Calculated properties

r2SCAN run on IrS2 in Pa-3 finished: atomic volume = 15.6 Å3/atom; vs measured: IrS2 (Pnma): volume = 16.54 Å³/atom (diffraction)
PBEsol run on Ni8Cu3 in C2/m finished: atomic volume = 10.6 Å3/atom
MS0 run on PtSc6SeS in P-6, No. 174 finished: atomic volume = 19.9 Å3/atom
MEAM (force field) run on Cu5Pt7 in C2/m, No. 12 finished: atomic volume = 13.9 Å3/atom
PBEsol run on Cu5Rh in C2/m, No. 12 finished: atomic volume = 11.8 Å3/atom
PET-OMat-S+D3(BJ) (machine-learned potential) run on Ce2N2Se in P-3m1, No. 164 finished: atomic volume = 18.3 Å3/atom
PBEsol run on HgPd4La in F-43m, No. 216 finished: atomic volume = 18.2 Å3/atom
PBEsol run on SnCdAsSb in R3m, No. 160 finished: atomic volume = 30.9 Å3/atom
r2SCAN run on Zn2CdMg2Se5 in I-4m2, No. 119 finished: atomic volume = 25.3 Å3/atom
MACE-MPA-0 (machine-learned potential) run on Al4P2AsSb in P3m1, No. 156 finished: atomic volume = 23.4 Å3/atom
PET-OMAD-S (machine-learned potential) run on La6InPb2 in P-62m finished: atomic volume = 32.9 Å3/atom
r2SCAN run on GaRuHf in P-62m, No. 189 finished: atomic volume = 16.0 Å3/atom
r2SCAN run on HfZnCuLiS4 in P222, No. 16 finished: atomic volume = 20.5 Å3/atom
vdW-DF-cx run on AlS in Fm-3m finished: atomic volume = 17.4 Å3/atom
PBEsol run on ScHfCoZn in P4mm finished: atomic volume = 16.3 Å3/atom
r2SCAN run on YNb2Ru3 in P4/mmm finished: atomic volume = 17.3 Å3/atom
r2SCAN run on CdPb5S6 in P-3m1, No. 164 finished: atomic volume = 25.5 Å3/atom
PET-OMAD-S (machine-learned potential) run on Ga2Tl2S3Se in Pm, No. 6 finished: atomic volume = 22.8 Å3/atom
PBEsol run on W12AlNb2 in I4/m, No. 87 finished: atomic volume = 15.8 Å3/atom
PBEsol run on GaHf4AsN2 in P-6m2, No. 187 finished: atomic volume = 15.0 Å3/atom
HSE06 run on Sc3Zr in Pmmn finished: atomic volume = 24.5 Å3/atom
PBEsol run on CdSr2Sb2 in Cmc21, No. 36 finished: atomic volume = 32.6 Å3/atom
r2SCAN run on Sn2PbTe3 in Immm, No. 71 finished: atomic volume = 33.2 Å3/atom
r2SCAN+D3(BJ) run on ZrTiSn2Se8 in P2 finished: atomic volume = 25.4 Å3/atom
HSE06 run on Cd3SSeTe in P63mc, No. 186 finished: atomic volume = 29.8 Å3/atom
rev-vdW-DF2 run on PdAgBr6 in C2/m finished: atomic volume = 28.3 Å3/atom
r2SCAN run on Ti2CdCaBa2Se8 in Pm, No. 6 finished: atomic volume = 29.1 Å3/atom
PBEsol run on SnIn8 in I4/mmm, No. 139 finished: atomic volume = 25.4 Å3/atom
MACE-MPA-0 (machine-learned potential) run on AlIn2NAs2 in I-4m2, No. 119 finished: atomic volume = 22.3 Å3/atom
PBEsol run on Sn4CuCo2 in R-3m, No. 166 finished: atomic volume = 18.1 Å3/atom
PET-OMat-S (machine-learned potential) run on Mg3Sc4Rh in P4/mmm finished: atomic volume = 21.9 Å3/atom
r2SCAN run on GaAuMg2Se4 in I-42m, No. 121 finished: atomic volume = 25.3 Å3/atom